Within MACE-MPA-0 (machine-learned potential), SrCaLa2Ag2Se6 in Pm (remark: without LO-TO splitting) is found to have a highest phonon wavenumber at q = 0 (without LO–TO splitting) of 179 cm-1.
Within PET-OMAD-S (machine-learned potential), ScAuIn5 in P4/mmm is found to have a lowest zone-center optical phonon frequency (negative if imaginary) of 49.05 cm-1.
A nanosheet of bismuth chloride oxide (BiOCl) was studied in SevenNet-0 (machine-learned potential), where its formation enthalpy equals -1.3 eV atom⁻¹.
Pd7Ni2Sn2Sb in P-3m1 was studied in PBEsol, where its calculated density equals 11.15 g/cm3, its ⟨d_NN⟩ equals 2.666 angstrom, its lattice parameter along the a axis equals 4.404 angstrom, its cell parameter along the c axis equals 10.83 angstrom and its average Pd-site bond length (first coordination sphere) equals 2.825 angstrom.
Within PET-OMAD-S (machine-learned potential), MgCd5ZnTe7 in R3m (-1% uniaxial strain along [11-20]) is found to have a volume of 33 Å3/atom.
EuNiSn3 in I4mm was studied in PET-OMat-S (machine-learned potential), where its formation enthalpy equals -0.5 eV atom⁻¹.
Within SCAN+rVV10, Sc₂S₂Se in Immm (+3% shear strain between [001] and [100]) is found to have a m_e* of 0.47 mₑ.
Within r2SCAN, MgSc2Ru in P4/mmm is found to have a volume of 20 Å3/atom.
LaPtSn in F-43m was studied in r2SCAN, where its D(E) averaged from about 0.2 eV below to about 0.2 eV above E_F equals 1.864 states/eV per atom and its average band velocity magnitude at E_F equals 1.704 10⁵ m/s.
Within SG4, Sn₂Ge₅Se₇ in R-3m (remark: doubtful: it includes the strain energy of another functional's geometry) is found to have a formation enthalpy of -0.3 eV atom⁻¹.
Within PBEsol, 21H-silicon carbide is found to have a computed bandgap energy of 1.5 eV. Experiment gives SiC (4H polytype, P63mc) a band gap of 3.26 eV.
Within r2SCAN, CdLi2SiTe4 in I-42m is found to have an elastic modulus C13 of 21.80 GPa, an elastic modulus C33 of 36.64 GPa, an elastic modulus C44 of 13.17 GPa, a Poisson's ratio (Hill) of 0.315, a speed of sound (longitudinal, polycrystalline) of 3.198 km s⁻¹ and a transverse acoustic velocity v_T in polycrystalline form of 1.662 km s⁻¹.
trizinc diantimonide (Zn₃Sb₂) in C2/m was studied in r2SCAN, where its volume equals 25 Å3/atom.
indium(I) oxide (In₂O) in Imma was studied in r2SCAN, where its volume equals 19 Å3/atom.
Within PET-OMat-S (machine-learned potential), Ti₂PtNiSi₂ in R3m is found to have a volume of 16 Å3/atom.
LaAuIn₅ in P4/mmm was studied in r2SCAN, where its D(E) averaged from about 0.2 eV below to about 0.2 eV above E_F equals 0.385 states/eV per atom, its VRH shear modulus G equals 25.32 GPa, its Hill Young's modulus E_H equals 66.72 GPa, its elastic modulus C11 equals 103.6 GPa, its elastic modulus C12 equals 33.48 GPa and its elastic modulus C13 equals 43.31 GPa.